compound, symmetry, case, method, remark, result, expt.
Au2P3, C2/m, "As at the P position (AsP) (3-fold site), As doping level: 8.33%", DFT (PBEsol), -, calculated HOMO-LUMO gap 0.000 eV, -
WTiMo2Te8, P3m1, -, vdW-DF-C09, -, density of states within about 0.4 eV of the Fermi energy 0.261 states/eV per atom, -
CsNa2BO3, Pmmn, -, DFT (PBE), -, average ε_∞ 2.844; directionally averaged long-wavelength refractive index 1.687, -
In3GaSe4, Pm, "nanosheet, 1 layer thick", PBE+D3(BJ), doubtful, ionization potential (IP) 6.00 eV, -
body-centered cubic elemental barium, -, -, DFT (PBEsol), doubtful, volume per atom 58.1 A^3/atom, "volume = 63.44 Å³/atom (300 K, diffraction)"
WC-type niobium(III) nitride, -, "neutral vacancy on the Nb sublattice (VNb), Nb-rich environment, 36 atoms per supercell", PET-OMat-S (machine-learned potential), -, defect formation energy 2.91 eV, -
Al2AsSb, P-4m2, "neutral Al-on-As antisite, 32-atom cell, from the pure elements", DFT (PBE), doubtful: it includes the strain energy of another functional's geometry, defect formation energy 2.98 eV, -
La2Si3N4O3, P-42_1m, -, MACE-MPA-0 (machine-learned potential), -, volume per atom 13.1 A^3/atom, -
Ni2InBi, Pmn2_1, "(100) surface plane, slab thickness = 4.0 Å", DFT (PBEsol), -, calculated E_g 0.00 eV, -
famatinite Cu3SbS4, -, -, DFT-LDA, -, density of states within about 0.4 eV of the Fermi energy 0.303 states/eV per atom, -
CsCl-type LiAg, -, -, DFT (PBE), -, volume per atom 16.0 A^3/atom, volume = 15.90 Å³/atom (diffraction)
hexagonal close-packed aluminium, -, "(10-10) surface plane, slab thickness = 12.4 Å", revPBE, -, density of states within about 0.4 eV of the Fermi energy 0.481 states/eV per atom, -
ZrWC, P3m1, "Mo substituting for Zr, 1 in 9", PET-OMat-S (machine-learned potential), -, substitution energy 0.85 eV, -
SiGeO4, P-42_1m, "(100) surface plane, slab thickness = 4.4 Å", PBE+D3(BJ), -, ionization potential (IP) 7.84 eV, -
tetradymite (Bi2Te2S), -, "nanosheet, number of layers: 2", DFT (PBEsol), -, calculated E_g 0.62 eV, "bulk Bi2Te2S (R-3m): band gap = 0.22 eV (polycrystal, from the Seebeck coefficient against temperature)"
titanium monosilicide, Cmmm, "neutral vacancy on the Ti sublattice (VTi), Ti-rich environment, 32 atoms per supercell", DFT (PBEsol), -, defect formation energy 1.68 eV, -